ordered In0.75Al0.25N (P3m1, #156) | DFT (LDA) | calculated lowest direct band-gap energy E_dir: 0.345 eV
BaSrHf2O6 (Imm2, #44) | DFT (PBE) | density: 7.851 g/cm3
CrTaAs2Cl2 (P-6m2, #187) | rev-vdW-DF2 | E_f: -0.43 eV/atom
24R-SiC, +2.4% uniaxial strain along [1-100] | non-SCC DFTB (tight binding) | mean atomic volume: 10.7 Å³ per atom; vs expt.: unstrained SiC (24-layer polytype, R3m): volume = 10.37 Å³/atom (diffraction)
Ge2Sc2Te5 (P-3m1, #164) | hybrid DFT (HSE06) | calculated band gap: 1.04 eV
LaFe3O6 (P3m1, #156) | MACE-MPA-0 (machine-learned potential) (remark: not the ground state; doubtful: it relaxed to a cell whose proportions differ from the given one's by over 8%; without LO-TO splitting) | highest-frequency Γ mode without LO–TO splitting: 591 cm-1
Th2Al (I4/mcm) | DFT (PBEsol) | lowest zone-center optical phonon frequency (negative if imaginary): 71.40 cm-1
SbGaSeTe2 (R3m, #160) | PBE+D3(BJ) | E_f: -0.21 eV/atom
TaCu (R-3m, #166) | DFT (LDA) | N(E) within ~0.2 eV of E_F: 0.765 states/eV per atom | average electron speed at the Fermi level: 5.200 10⁵ m/s
Ni4N (P-43m, #215), +2% biaxial strain in the (001) plane | DFT (PBEsol) | N(E) within ~0.2 eV of E_F: 0.881 states/eV per atom | strain energy per atom: 0.173 meV per atom | average of the two in-plane principal stresses (tension taken as positive): 0.162 GPa
Fe5Co4Ni (P4/mmm, #123), +0.5% biaxial strain in the (001) plane | DFT (PBEsol) | calculated band gap: 0.00 eV
anatase TiO2 (I41/amd) | hybrid DFT (HSE06) | calculated band gap: 3.66 eV; vs expt.: band gap = 3.2 eV (anatase)